Relaxed structures from a DFT study of Co on Zn's site in ZnO (P63mc)

They can include metastable forms, forms that only their symmetry keeps from distorting, and reference structures, such as a clean host or a free molecule. Many lattices were held, and may come from another functional.

A supercell with the defect (1 Co, 36 O and 35 Zn atoms, charge +1, net moment 4 μB), relaxed in r2SCAN:
72
Lattice="9.7223 0 0 4.8612 8.4198 0 0 0 10.4402" pbc="T T T"
Zn 3.267 1.895 0.009
Zn 6.46 1.892 0.01
Zn 11.375 4.691 0.008
Zn 9.729 7.49 0.01
Zn 12.969 7.457 0.01
O 9.697 1.856 1.883
O 3.226 1.869 1.977
O 6.475 1.868 1.977
O 4.86 4.677 1.972
O 8.103 4.67 1.966
O 11.334 4.665 1.977
O 6.476 7.488 1.966
O 9.719 7.482 1.983
O 12.958 7.48 1.977
Zn 1.619 0.925 2.612
Zn 4.849 0.931 2.618
Zn 8.067 0.914 2.625
Zn 3.243 3.743 2.616
Zn 6.475 3.742 2.615
Zn 9.713 3.745 2.612
Zn 4.859 6.542 2.615
Zn 8.096 6.545 2.61
Zn 11.333 6.539 2.618
O 1.613 0.943 4.58
O 4.863 0.94 4.595
O 8.108 0.939 4.587
O 3.243 3.743 4.592
O 6.488 3.741 4.592
O 9.725 3.732 4.579
O 8.102 6.549 4.588
O 11.347 6.548 4.595
O 4.864 6.555 4.592
Zn 3.242 1.875 5.218
Zn 6.483 1.874 5.224
Zn 9.723 1.872 5.231
Zn 4.866 4.681 5.212
Zn 8.107 4.68 5.217
Zn 11.346 4.677 5.217
Zn 6.486 7.487 5.217
Zn 9.725 7.486 5.214
Zn 12.966 7.484 5.224
O 3.233 1.868 7.207
O 6.487 1.865 7.216
O 9.716 1.867 7.219
O 4.862 4.678 7.195
O 8.108 4.674 7.207
O 11.337 4.673 7.207
O 6.482 7.491 7.207
O 9.722 7.484 7.196
O 12.961 7.492 7.216
Zn 1.621 0.933 7.809
Zn 4.856 0.93 7.818
Zn 8.095 0.931 7.819
Zn 3.244 3.744 7.818
Zn 6.477 3.744 7.817
Zn 9.721 3.743 7.808
Zn 4.861 6.543 7.817
Zn 8.104 6.55 7.814
Zn 11.335 6.547 7.818
O 4.863 0.938 9.807
O 1.563 1.001 9.833
O 3.251 3.749 9.803
O 6.5 3.745 9.803
O 9.75 3.661 9.832
O 4.872 6.564 9.802
O 8.109 6.554 9.804
O 11.345 6.551 9.807
O 8.164 0.973 9.866
Co 9.717 1.869 10.429
Zn 4.877 4.688 10.433
Zn 8.101 4.689 10.438
Zn 6.49 7.478 10.437

A supercell with the defect (1 Co, 96 O and 95 Zn atoms, charge +1, net moment 4 μB), relaxed in r2SCAN:
192
Lattice="12.9631 0 0 6.4815 11.2264 0 0 0 15.6603" pbc="T T T"
Zn 3.265 1.891 0.008
Zn 9.695 1.888 0.011
Zn 14.612 4.689 0.008
Zn 12.967 7.49 0.001
Zn 11.349 10.292 0
Zn 14.579 10.288 0.002
Zn 17.824 10.26 0.01
O 12.941 1.859 1.882
O 3.225 1.871 1.978
O 6.476 1.871 1.972
O 9.722 1.87 1.978
O 4.859 4.676 1.973
O 8.104 4.677 1.972
O 11.348 4.668 1.967
O 14.576 4.664 1.977
O 6.482 7.487 1.971
O 9.724 7.485 1.969
O 12.963 7.481 1.977
O 16.201 7.48 1.972
O 8.096 10.3 1.967
O 11.339 10.292 1.977
O 14.583 10.29 1.979
O 17.824 10.291 1.978
Zn 1.622 0.928 2.616
Zn 4.858 0.936 2.612
Zn 8.09 0.933 2.614
Zn 11.312 0.918 2.628
Zn 3.246 3.746 2.619
Zn 6.482 3.743 2.608
Zn 9.717 3.747 2.616
Zn 12.957 3.747 2.616
Zn 4.862 6.548 2.607
Zn 8.102 6.549 2.606
Zn 11.341 6.548 2.608
Zn 14.582 6.546 2.612
Zn 6.482 9.348 2.616
Zn 16.196 9.346 2.614
Zn 9.721 9.354 2.608
Zn 12.96 9.353 2.611
O 1.608 0.942 4.578
O 4.857 0.938 4.588
O 8.104 0.937 4.589
O 11.349 0.939 4.585
O 3.239 3.741 4.591
O 6.483 3.742 4.586
O 9.726 3.741 4.589
O 12.962 3.729 4.578
O 4.862 6.55 4.585
O 8.103 6.55 4.584
O 11.344 6.544 4.585
O 14.583 6.544 4.588
O 6.482 9.359 4.589
O 9.718 9.359 4.585
O 12.963 9.355 4.589
O 16.206 9.357 4.589
Zn 3.239 1.871 5.224
Zn 6.48 1.872 5.22
Zn 9.72 1.873 5.228
Zn 12.961 1.87 5.247
Zn 4.863 4.679 5.219
Zn 8.103 4.679 5.219
Zn 11.344 4.677 5.225
Zn 14.582 4.676 5.224
Zn 6.483 7.484 5.219
Zn 9.724 7.485 5.217
Zn 12.963 7.484 5.219
Zn 16.204 7.483 5.22
Zn 8.102 10.293 5.225
Zn 11.342 10.291 5.219
Zn 14.583 10.291 5.222
Zn 17.825 10.288 5.228
O 3.235 1.869 7.202
O 6.481 1.87 7.2
O 9.725 1.87 7.205
O 12.961 1.87 7.218
O 4.859 4.676 7.199
O 8.104 4.676 7.199
O 11.345 4.674 7.203
O 14.579 4.674 7.202
O 6.481 7.487 7.2
O 9.723 7.485 7.197
O 12.962 7.482 7.199
O 16.202 7.484 7.2
O 8.1 10.294 7.203
O 11.34 10.291 7.199
O 14.584 10.291 7.202
O 17.824 10.293 7.205
Zn 1.621 0.933 7.843
Zn 4.86 0.935 7.827
Zn 8.1 0.935 7.83
Zn 11.338 0.933 7.844
Zn 3.24 3.742 7.83
Zn 6.481 3.742 7.825
Zn 9.721 3.741 7.833
Zn 12.962 3.743 7.844
Zn 4.86 6.548 7.825
Zn 8.102 6.549 7.825
Zn 11.341 6.548 7.828
Zn 14.582 6.548 7.827
Zn 6.481 9.355 7.833
Zn 9.722 9.354 7.828
Zn 12.961 9.354 7.824
Zn 16.203 9.354 7.83
O 1.62 0.936 9.828
O 4.861 0.937 9.812
O 8.105 0.938 9.815
O 11.342 0.935 9.829
O 3.241 3.742 9.815
O 6.483 3.742 9.808
O 9.725 3.74 9.819
O 12.964 3.742 9.828
O 4.862 6.55 9.808
O 8.104 6.55 9.808
O 11.344 6.547 9.812
O 14.585 6.548 9.812
O 6.481 9.358 9.819
O 9.722 9.357 9.812
O 12.964 9.356 9.807
O 16.207 9.357 9.815
Zn 3.246 1.873 10.439
Zn 6.482 1.873 10.433
Zn 9.72 1.872 10.445
Zn 12.962 1.87 10.44
Zn 4.865 4.68 10.431
Zn 8.101 4.68 10.431
Zn 11.341 4.682 10.44
Zn 14.588 4.681 10.439
Zn 6.483 7.482 10.431
Zn 9.723 7.485 10.432
Zn 12.965 7.487 10.431
Zn 16.206 7.484 10.433
Zn 8.104 10.287 10.44
Zn 11.345 10.291 10.431
Zn 14.583 10.291 10.432
Zn 17.824 10.288 10.445
O 3.238 1.871 12.432
O 6.482 1.872 12.419
O 9.728 1.867 12.442
O 12.958 1.868 12.441
O 4.864 4.679 12.416
O 8.103 4.679 12.417
O 11.348 4.675 12.434
O 14.582 4.675 12.433
O 6.483 7.485 12.417
O 9.724 7.485 12.419
O 12.965 7.485 12.417
O 16.205 7.484 12.419
O 8.103 10.296 12.434
O 11.344 10.292 12.417
O 14.583 10.291 12.418
O 17.824 10.298 12.442
Zn 1.625 0.935 13.023
Zn 4.866 0.933 13.04
Zn 8.094 0.931 13.041
Zn 11.338 0.933 13.037
Zn 3.251 3.748 13.041
Zn 6.483 3.744 13.041
Zn 9.715 3.748 13.04
Zn 12.965 3.746 13.023
Zn 4.863 6.549 13.041
Zn 8.102 6.549 13.04
Zn 11.344 6.556 13.039
Zn 14.584 6.555 13.04
Zn 6.483 9.347 13.04
Zn 9.73 9.353 13.038
Zn 12.963 9.355 13.04
Zn 16.196 9.351 13.041
O 4.85 0.937 15.027
O 8.112 0.934 15.028
O 3.245 3.745 15.026
O 6.489 3.741 15.025
O 9.737 3.741 15.026
O 11.355 6.536 15.026
O 14.579 6.539 15.027
O 4.864 6.556 15.025
O 8.11 6.554 15.023
O 6.487 9.37 15.026
O 9.717 9.372 15.025
O 12.963 9.356 15.024
O 16.207 9.365 15.028
O 1.559 1.002 15.051
O 11.402 0.97 15.087
O 12.99 3.655 15.051
Co 12.953 1.865 15.646
Zn 6.481 1.872 15.654
Zn 4.875 4.686 15.654
Zn 8.105 4.684 15.653
Zn 11.339 4.683 15.658
Zn 6.488 7.484 15.653
Zn 9.73 7.489 15.651
Zn 16.204 7.484 15.654
Zn 8.104 10.284 15.658

A supercell with the defect (1 Co, 36 O and 35 Zn atoms, charge +1, net moment 4 μB), relaxed in HSE06 with r2SCAN's correction to the forces for the k-mesh:
72
Lattice="9.7644 0 0 4.8822 8.4562 0 0 0 10.4873" pbc="T T T"
Zn 3.282 1.904 0.009
Zn 6.486 1.902 0.011
Zn 8.13 4.708 0
Zn 11.426 4.71 0.009
Zn 6.515 7.506 0.001
Zn 9.77 7.52 0.01
Zn 13.026 7.487 0.011
O 9.743 1.867 1.876
O 3.243 1.878 1.986
O 6.504 1.878 1.987
O 4.882 4.697 1.983
O 8.137 4.692 1.977
O 11.385 4.687 1.986
O 6.504 7.52 1.977
O 9.761 7.515 1.993
O 13.015 7.512 1.987
Zn 1.633 0.927 2.621
Zn 4.872 0.935 2.63
Zn 8.1 0.918 2.631
Zn 3.258 3.76 2.629
Zn 6.503 3.759 2.629
Zn 9.757 3.769 2.621
Zn 4.88 6.57 2.629
Zn 8.133 6.574 2.624
Zn 11.383 6.57 2.63
O 1.619 0.946 4.598
O 4.883 0.943 4.617
O 8.141 0.943 4.605
O 9.765 3.748 4.598
O 3.256 3.759 4.614
O 6.515 3.758 4.615
O 4.884 6.583 4.615
O 8.136 6.577 4.611
O 11.395 6.576 4.617
Zn 3.255 1.883 5.239
Zn 6.509 1.882 5.246
Zn 9.763 1.879 5.246
Zn 4.886 4.701 5.238
Zn 8.14 4.7 5.24
Zn 11.394 4.698 5.239
Zn 6.512 7.519 5.24
Zn 9.766 7.518 5.239
Zn 13.021 7.516 5.247
O 3.249 1.876 7.24
O 6.515 1.873 7.249
O 9.758 1.876 7.245
O 4.883 4.699 7.231
O 8.144 4.695 7.241
O 11.386 4.694 7.24
O 6.511 7.524 7.241
O 9.764 7.516 7.232
O 13.017 7.525 7.249
Zn 1.627 0.94 7.834
Zn 8.133 0.937 7.845
Zn 9.765 3.758 7.834
Zn 4.878 0.934 7.854
Zn 3.258 3.76 7.853
Zn 6.506 3.76 7.853
Zn 4.882 6.572 7.853
Zn 8.14 6.578 7.851
Zn 11.385 6.576 7.854
O 3.264 3.765 9.849
O 6.525 3.76 9.848
O 4.891 6.591 9.849
O 4.884 0.942 9.855
O 1.556 1.012 9.879
O 8.215 0.985 9.917
O 9.791 3.661 9.88
O 8.142 6.58 9.852
O 11.394 6.578 9.855
Co 9.761 1.877 10.475
Zn 4.895 4.706 10.482

A supercell with the defect (1 Co, 36 O and 35 Zn atoms, charge +1, net moment 4 μB), relaxed in PBEsol with r2SCAN's correction to the forces for the k-mesh:
72
Lattice="9.708 0 0 4.854 8.4074 0 0 0 10.449" pbc="T T T"
Zn 3.258 1.886 0.007
Zn 6.46 1.885 0.006
Zn 8.08 4.682 0.003
Zn 11.351 4.683 0.007
Zn 6.476 7.459 0.003
Zn 9.713 7.477 0.012
Zn 12.951 7.458 0.005
O 9.699 1.861 1.887
O 3.227 1.866 1.975
O 6.472 1.866 1.974
O 4.851 4.669 1.973
O 8.09 4.664 1.971
O 11.319 4.663 1.974
O 6.467 7.476 1.971
O 9.705 7.471 1.984
O 12.942 7.474 1.973
Zn 1.626 0.922 2.619
Zn 4.849 0.931 2.62
Zn 8.066 0.92 2.622
Zn 3.236 3.736 2.621
Zn 6.465 3.736 2.619
Zn 9.702 3.747 2.618
Zn 4.85 6.532 2.618
Zn 8.086 6.536 2.618
Zn 11.321 6.534 2.62
O 1.613 0.941 4.582
O 4.857 0.94 4.595
O 8.099 0.94 4.584
O 3.236 3.738 4.595
O 6.478 3.737 4.594
O 9.711 3.73 4.582
O 4.857 6.546 4.594
O 8.09 6.54 4.594
O 11.331 6.54 4.595
Zn 3.239 1.872 5.226
Zn 6.476 1.872 5.228
Zn 9.711 1.871 5.234
Zn 4.858 4.674 5.218
Zn 8.094 4.674 5.226
Zn 11.329 4.673 5.226
Zn 6.476 7.476 5.226
Zn 9.712 7.476 5.22
Zn 12.948 7.476 5.228
O 3.227 1.862 7.213
O 6.475 1.862 7.215
O 9.704 1.865 7.217
O 4.851 4.669 7.199
O 8.094 4.665 7.213
O 11.316 4.666 7.213
O 6.47 7.479 7.213
O 9.706 7.472 7.201
O 12.941 7.479 7.215
Zn 1.615 0.931 7.822
Zn 4.85 0.927 7.827
Zn 8.085 0.931 7.824
Zn 3.236 3.736 7.826
Zn 6.465 3.736 7.826
Zn 9.704 3.734 7.821
Zn 4.851 6.532 7.826
Zn 8.091 6.538 7.825
Zn 11.318 6.538 7.827
O 4.857 0.937 9.815
O 1.557 0.982 9.847
O 3.237 3.739 9.809
O 6.482 3.739 9.809
O 9.718 3.66 9.845
O 4.859 6.549 9.809
O 8.096 6.543 9.812
O 11.329 6.543 9.814
O 8.158 0.977 9.853
Co 9.712 1.871 10.448
Zn 4.86 4.676 10.446
